Simulation summary

2H-CuScO2 (space group P63/mmc); HSEsol; calculated Eg 3.74 eV; vs observed: CuScO2 (phase not stated): band gap 3.5 eV
CuPt-ordered Ga2PAs (space group R3m); revPBE; calculated Eg 1.11 eV; vs observed: Ga2PAs (alloy, F-43m): band gap 2.0 eV (300 K)